Formula; Space group; System; Method; Remark; Electron affinity χ [eV]; experiment
(11-20)-oriented In4GaAsSb4 surface; R3m; 9.0 Å thick; r²SCAN; -; 3.86; -
InClBr2; C2; two-dimensional crystal, 3 ML; LDA; -; 4.88; -
Cu2O; Cmcm; (100) surface, 7.4 Å film; r²SCAN; -; 4.19; Cu2O (cuprite, Pn-3m): electron affinity 3.2 eV
(010)-oriented KAuSe surface; Cmcm; 8.1 Å thick; PBEsol; -; 2.49; -
AgBSe2; P-1; two-dimensional crystal, thickness 1 layer; LDA; -; 4.19; -
GeTe; -; selenium dopant on a tellurium site in a sheet, doped with 25% selenium; LDA; doubtful; 3.86; -
RbK2P; Fm-3m; (110) surface, 11.2 Å film; MS1; -; 1.79; -
Sn3Se3S; P21/m; sheet, 2 layers; rVV10; -; 4.78; -
CuSO4; -; neutral Cu vacancy in a sheet, 24-atom cell; PBEsol; -; 7.28; -
GaAl3P3As; P3m1; (11-20) surface, 9.7 Å film; PBEsol; -; 4.02; -
CaSn2Te3; -; slab cut parallel to the (001) plane, ~13 Å thick ({110} of the parent cubic lattice), outermost Te replaced by Se; HSE06; -; 4.27; -
La2Ti2O7; -; (110) film, about 12 Å thick (on the ordered crystal's own axes), with S for the outermost O; LDA+SOC; -; 3.46; -
(100)-oriented BaSr2RhO5 surface; Immm; 3.8 Å thick; HSE06; -; 2.00; -
(010)-oriented SrBiO2Br surface; P2_1/m; 8.5 Å thick; HSE06; -; 2.07; -
(010)-oriented Pb3SnSe2Te2 surface; Cm; 11.0 Å thick; PBEsol; -; 4.08; -
CuTa2O6; P-1; (100) surface, 7.3 Å film; HSE06; not the ground state; 4.10; -